DFT results

MoReSe4 in Cm, sheet, 1 layer by r2SCAN+D3(BJ) => work function φ 4.46 eV
intermetallic Sc4Pt2Ag in R-3m by DFT (PBEsol) => a-axis length 4.623 Å, length of lattice vector c 22.18 Å, ρ 8.226 g/cm^3, mean nearest-neighbour distance 2.755 Å, separation of the closest pair of atoms 2.717 Å
rubidium cadmium iridium chloride RbCdIrCl6 in P312, (11-20) face, film 9.8 angstroms in thickness by r2SCAN+rVV10 => electron affinity (EA) 5.24 eV
intermetallic IrRhAl4, film, in (010) orientation,, film thickness ~7 Å, plane indexed on the ordered lattice by DFT (PBEsol) => a-axis length 5.825 Å, cell parameter along the b axis 8.564 Å, mean nearest-neighbour distance 2.534 Å, thickness t measured between outermost atomic centres 5.349 Å
Ba2FeWO6 double perovskite in Fm-3m by MS1 => density of states within about 0.4 eV of the Fermi energy 0.263 states/eV per atom, spin polarisation of the electronic states near the Fermi level -99.84 %, max. atomic spin moment m_s 3.802 μ_B; vs expt.: Ba2FeWO6 (I4/m): ordered moment 3.49 μB (for Fe, 10 K, neutron powder diffraction)
In3GaTe2Se2 in Pm, sheet, 1 layer by HSE12 => theoretical direct gap E_g,dir 2.207 eV
BaPtAuBi2 in P21/m, (010) surface, 9.8 Å film by DFT (PBEsol) => density of states within about 0.2 eV of the Fermi energy 0.444 states/eV per atom
ordered CdS0.75Te0.25 in Cm by LAK => average electron effective mass 0.16 m0
TaCrGe, (10-10) film, about 12 Å thick (on the ordered crystal's own axes), with Zr for the outermost Ta by HISS => total magnetic moment per atom 0.64 μ_B/atom
ytterbium cobalt nickel silicide YbCoNiSi2 in F222 by DFT (PBEsol) => total magnetic moment per atom 0.02 μ_B/atom
hafnium zirconium nitride HfZr4N in P-1 by r2SCAN meta-GGA => density of states within about 0.4 eV of the Fermi energy 0.766 states/eV per atom
intermetallic SrPt2Cd4 in P42/mnm, neutral antisite Sr on the Pt sublattice, 28-site supercell by r2SCAN meta-GGA => density of states within about 0.4 eV of the Fermi energy 0.362 states/eV per atom
calcium carbide CaC6 in P63/mmc by HSEsol => density of states within about 0.4 eV of the Fermi energy 0.177 states/eV per atom, modulus of rigidity (Hill average) 108.3 GPa, modulus of elasticity (Hill average) 268.0 GPa, elastic stiffness constant C11 783.4 GPa, elastic stiffness constant C12 102.9 GPa, elastic stiffness constant C13 39.21 GPa
lanthanum iridium silver antimonide La2Ir3AgSb4 in P-4m2 by DFT (PBEsol) => density of states within about 0.4 eV of the Fermi energy 0.478 states/eV per atom
Mn2CoS5O in Cm by r2SCAN+rVV10 => E_f -0.81 eV per atom
Co5CuGa4 in P4/mmm by DFT (PBEsol) => E_f -0.21 eV per atom
NbCrN in P4/nmm by r2SCAN meta-GGA => volume 11.1 Å^3/atom; vs expt.: volume 11.36 Å³/atom (diffraction)
scandium zinc chromium oxide ScZnCrO4 in Imma by PBE0 => theoretical largest eigenvalue gap in the neighborhood of the Fermi level 5.219 eV, theoretical HOMO-LUMO gap 5.219 eV, max. atomic spin moment m_s 2.601 μ_B
intermetallic LaYNi4Ga2 in P-6m2, Zn substituting for Ni (next to 3 Ga, 1 La, 3 Ni and 3 Y), substituted fraction x = 1/16 by r2SCAN+rVV10 => substitutional energy 0.15 eV
YAlGeO5 in Pbam, Mg substituting for Al, substituted fraction x = 1/4 by r2SCAN meta-GGA => net spin magnetisation per cell 1 μ_B, max. atomic spin moment m_s 0.415 μ_B
hafnium tantalum selenide Hf3Ta2Se10 in C2/m by r2SCAN+D3(BJ) => E_f -1.28 eV per atom
monoclinic zinc diphosphide by HISS => theoretical largest eigenvalue gap in the neighborhood of the Fermi level 1.789 eV, theoretical HOMO-LUMO gap 1.789 eV; vs expt.: band gap 1.6 eV (beta, monoclinic, exciton optical spectroscopy)
hafnium tungsten oxide HfWO4 in P4/nmm by DFT (PBEsol) => volume 10.2 Å^3/atom
yttrium scandium sulfide YSc2S3 in P-3m1 by r2SCAN meta-GGA => density of states within about 0.2 eV of the Fermi energy 0.473 states/eV per atom